Simulation summary

PBE run on Be3O3SeZn (Pm), ε_[100] = -0.75%, uniaxial finished: volume = 11.2 Å^3/atom
PBE run on Cr3MoO8 (Pm) finished: volume = 11.2 Å^3/atom
LDA run on LaHg2 (P6/mmm), -3% biaxial strain in the (0001) plane finished: volume = 24.2 Å^3/atom [expt.: unstrained LaHg2 (P6/mmm): volume = 25.83 Å³/atom (diffraction)]
PET-OMAD-S (machine-learned potential) run on silicon carbide (SiC) (Cm) (remark: doubtful: it relaxed to a cell whose proportions differ from the given one's by over 8%) finished: volume = 10.8 Å^3/atom [expt.: SiC (24-layer polytype, R3m): volume = 10.37 Å³/atom (diffraction)]
PBE run on barium sulfide (BaS) (P6_3/mmc), ε_[1-100] = +1.6%, uniaxial finished: volume = 33.5 Å^3/atom [expt.: unstrained BaS (Fm-3m): volume = 32.58 Å³/atom (diffraction)]
PBEsol run on β-NaFeO2-type magnesium silicon nitride, ε_[100] = +1%, uniaxial finished: volume = 10.7 Å^3/atom
SevenNet-0 (machine-learned potential) run on Zn2SSe (R-3m) finished: volume = 18.0 Å^3/atom
PET-MAD-S 1.6 (machine-learned potential) run on Cu2HfSe4Zn (I-42m) finished: volume = 22.8 Å^3/atom
PBE run on alpha-AlF3 (R-3c) finished: volume = 11.6 Å^3/atom [expt.: volume = 10.92 Å³/atom (diffraction)]
rigid-ion Morse (force field) run on tetragonal rutile tin dioxide, (001) in-plane biaxial strain of +0.5% finished: volume = 12.1 Å^3/atom [expt.: unstrained SnO2 (P42/mnm): volume = 11.92 Å³/atom (diffraction)]
LAK run on galena (lead sulfide) (Fm-3m) finished: volume = 28.4 Å^3/atom [expt.: volume = 25.91 Å³/atom (150 K, diffraction)]
GFN1-xTB (tight binding) run on GeSi5 (P3m1) finished: volume = 22.3 Å^3/atom